beta-GaSe [P63/mmc, no. 194] was studied in HSE06, where its theoretical smallest valence-to-conduction band separation at the same k-point equals 1.88 eV and its theoretical electronic band gap E_g with SOC included equals 1.85 eV. In the lab, it shows a smallest direct gap of 1.97 eV (powder, diffuse reflectance) and a band gap of 2.0 eV.
In4Ga2O9 [Cmcm] was studied in HSE06, where its theoretical smallest valence-to-conduction band separation at the same k-point equals 3.02 eV and its theoretical electronic band gap E_g with SOC included equals 2.94 eV.
Within HSE06, Cs6Li5AlAs2Te2Se2 [Pccm, no. 49] is found to have a theoretical smallest valence-to-conduction band separation at the same k-point of 2.46 eV and a theoretical electronic band gap E_g with SOC included of 2.34 eV.
Within HSE06, Sr4GeTe2 [I-42d] is found to have a theoretical smallest valence-to-conduction band separation at the same k-point of 1.61 eV and a theoretical electronic band gap E_g with SOC included of 1.47 eV.
Within HSE06, BaHSi2B2O8F [Cm, no. 8] is found to have a theoretical smallest valence-to-conduction band separation at the same k-point of 7.41 eV.
Within HSE06, LiCoC4O4 [P-43m, no. 215] is found to have a theoretical smallest valence-to-conduction band separation at the same k-point of 5.39 eV.
Within r2SCAN, HgRh2S4 [P2/m, no. 10] is found to have a theoretical smallest valence-to-conduction band separation at the same k-point of 0.45 eV.
Within HSE06, KAlTiGeO6 [C2, no. 5] is found to have a theoretical smallest valence-to-conduction band separation at the same k-point of 5.78 eV and a theoretical electronic band gap E_g with SOC included of 5.77 eV.
Within HSE06, SnGe2I6 [Fdd2, no. 43] is found to have a theoretical smallest valence-to-conduction band separation at the same k-point of 2.49 eV.
LiCuGa2O4 [Pc] (no spin) was studied in HSE06, where its theoretical smallest valence-to-conduction band separation at the same k-point equals 1.73 eV and its theoretical density equals 5.00 g/cm^3.
La5Ta2O12 [C2/m] was studied in PBE0, where its theoretical smallest valence-to-conduction band separation at the same k-point equals 2.48 eV and its theoretical density equals 7.02 g/cm^3.
Mo2Te3S [P63/mmc, no. 194] was studied in HSE06, where its theoretical smallest valence-to-conduction band separation at the same k-point equals 1.19 eV and its theoretical electronic band gap E_g with SOC included equals 1.08 eV.
CuZn2Ta2N5 [Cmc21, no. 36] was studied in HSE06, where its theoretical smallest valence-to-conduction band separation at the same k-point equals 3.02 eV and its theoretical electronic band gap E_g with SOC included equals 2.87 eV.
Within HSE06, PrAcAl2O6 [R32, no. 155] (remark: 4f levels left out) is found to have a theoretical smallest valence-to-conduction band separation at the same k-point of 5.21 eV.
Ra2Nb2O7 [Cmc21, no. 36] was studied in HSE06, where its theoretical smallest valence-to-conduction band separation at the same k-point equals 4.82 eV.
Within HSE06, K2HgO2 [I4/mmm, no. 139] is found to have a theoretical smallest valence-to-conduction band separation at the same k-point of 3.71 eV and a theoretical electronic band gap E_g with SOC included of 3.35 eV.
Ag8HgIn8GeTe7S7 [P1, no. 1] was studied in HSEsol, where its theoretical smallest valence-to-conduction band separation at the same k-point equals 1.26 eV, its theoretical density equals 5.82 g/cm^3 and its energy above the convex hull of competing phases equals 105 meV per atom.
Within HSE06, CaBiSbO6 [P312, no. 149] is found to have a theoretical smallest valence-to-conduction band separation at the same k-point of 3.54 eV and a theoretical electronic band gap E_g with SOC included of 3.28 eV.
Within HSE06, WMoSe4 [Ama2, no. 40] is found to have a theoretical smallest valence-to-conduction band separation at the same k-point of 1.69 eV. In experiments on WMoSe4 (alloy, P63/mmc), the smallest direct gap is 1.6 eV (80 K, reflectance).
Sr2Sn [Pnma, no. 62] was studied in HSE06, where its theoretical smallest valence-to-conduction band separation at the same k-point equals 0.54 eV and its theoretical electronic band gap E_g with SOC included equals 0.51 eV.
Within HSE06, SnSeS [Pnma, no. 62] is found to have a theoretical smallest valence-to-conduction band separation at the same k-point of 0.87 eV.
Within HSE06, LiBiO2(OH)2 [P21/c, no. 14] is found to have a theoretical smallest valence-to-conduction band separation at the same k-point of 2.30 eV.
Within HSE06, Hg3In2As4Se12 [P-42c] is found to have a theoretical smallest valence-to-conduction band separation at the same k-point of 2.33 eV and a theoretical electronic band gap E_g with SOC included of 2.23 eV.
Within HSE06, Cs2RbAl2AsSe3 [Pmn21, no. 31] is found to have a theoretical smallest valence-to-conduction band separation at the same k-point of 0.46 eV and a theoretical electronic band gap E_g with SOC included of 0.42 eV.